Hf<sub>3</sub>GeO<sub>8</sub> [P-4m2] by MACE-MPA-0 (machine-learned potential) => volume 11.1 Å³/atom
ZnCr<sub>2</sub>O<sub>4</sub> [I4<sub>1</sub>/amd] by PBEsol => volume 10.1 Å³/atom; vs measured: ZnCr2O4 (Fd-3m): volume 10.32 Å³/atom (298 K, diffraction)
cubic perovskite CaFeO3 [Pm-3m] by LDA => volume 9.9 Å³/atom
ordered Ga<sub>0.75</sub>Al<sub>0.25</sub>N [P-43m], +0.8% biaxial strain parallel to (001) by PET-MAD-S 1.6+D3(BJ) (machine-learned potential) => volume 11.1 Å³/atom
In3AlP2Sb2 [R3m], +1% uniaxial strain along [11-20] by SevenNet-l3i5+D3(BJ) (machine-learned potential) => volume 28.5 Å³/atom
BaPbSn2O6 [P4/mmm], P4/mmm order with 67% unlike pairs by PET-OMat-S (machine-learned potential) => volume 14.4 Å³/atom
MgCdCu<sub>2</sub>O<sub>4</sub> [Pm] by PBE => volume 13.0 Å³/atom
Co<sub>3</sub>Pt<sub>2</sub>Pd [P4/mmm], -0.8% [110] uniaxial strain by SevenNet-l3i5 (machine-learned potential) => volume 13.5 Å³/atom
GeTiO3 [Pm-3m] by SevenNet-0 (machine-learned potential) => volume 11.7 Å³/atom
InPbTe [R-3m], at 6 GPa by LDA (remark: doubtful: it relaxed to a cell whose proportions differ from the given one's by over 8%) => volume 30.8 Å³/atom
TlSbVO<sub>4</sub> [P4<sub>3</sub>22] by PBE+U => volume 16.4 Å³/atom
Cd<sub>3</sub>HgZnSe<sub>5</sub> [P1], Cm configuration, 33% heteroatomic pairs by r2SCAN => volume 27.6 Å³/atom